TiCo3B in Pm-3m / MACE-MPA-0 (machine-learned potential) / cell volume per atom 10.9 Å³/atom
merenskyite (palladium ditelluride), ε_[112̄0] = +1%, uniaxial / r2SCAN meta-GGA / lattice parameter along the a axis 4.069 Å / c-axis length 5.236 Å / crystallographic density D_x 7.947 g/cm³ / average nearest-neighbour interatomic distance 2.720 Å / shortest Te–neighbor distance in the first coordination shell 2.720 Å / d_max from Te to its first coordination shell 2.724 Å; vs experiment: unstrained PdTe2 (CdI2 type, P-3m1): density 8.29 g/cm³ (polycrystal); unstrained PdTe2 (P-3m1): a = 4.03, c = 5.12 Å
HfNb5N6 in P-6m2 / DFT (PBEsol) / ρ(300 K) 23.5 uOhm cm
NiNb in No. 123 / DFT (PBEsol) / lowest optical phonon frequency at Γ (imaginary shown as negative) 186.6 cm-1
Cs3RbPb4I12 in Pm / MACE-MPA-0 (machine-learned potential) / G_H 4.77 GPa / VRH-averaged elastic modulus E 12.36 GPa / maximum zone-centre vibrational frequency of the computational cell 125.5 cm-1 / energy relative to the composition-weighted average of CsPbI₃ and RbPbI₃ in their Pnma forms -0.106 meV atom⁻¹ / ν (Hill average) 0.296 / longitudinal sound velocity v_l (polycrystalline) 1.834 km s⁻¹
BaAg3Ge in I4mm / HISS / calculated bandgap 0.00 eV
ordered BaS₀.₂₅Se₀.₇₅ in No. 123 / DFT (PBEsol) / C13 14.56 GPa / C33 95.94 GPa / C44 16.02 GPa / ν (Hill average) 0.262 / longitudinal sound velocity v_l (polycrystalline) 3.836 km s⁻¹ / transverse acoustic velocity v_T in polycrystalline form 2.178 km s⁻¹
Mg₃BaO₄ in No. 65 / MACE-MPA-0 (machine-learned potential) / enthalpy of formation -2.38 eV per atom
Ga₂CuPSe₂ in No. 119 / DFT (PBEsol) / enthalpy of formation -0.43 eV per atom
ordered W₀.₂₅Mo₀.₇₅SeTe in No. 156, under +3.38% shear between [11̄00] and [112̄0] / revPBE0+SOC / calculated E_g (direct) 1.133 eV
Pt8Ag in I4/mmm / DFT-LDA / cell volume per atom 14.9 Å³/atom
Sn₄Al₂O₁₁ in No. 2 / MN15 / calculated E_g (direct) 5.405 eV
GaHg₂CuSe₃S in No. 1 / HSE06 hybrid DFT / average electron effective mass 0.06 m_e
Sc2InAlN4 in Pm, +1.5% biaxial strain in the (010) plane / r2SCAN meta-GGA / cell volume per atom 13.8 Å³/atom
ZrAgPdAl in I-4m2, on the lattice of ZrRhPdAl / HSE06 hybrid DFT / average DOS within approximately ±0.2 eV of the Fermi level 0.314 states/eV per atom / average v_F 4.490 10⁵ m/s
Heusler AlCu₂Sc / DFT (PBEsol) / ρ(300 K) 13.9 uOhm cm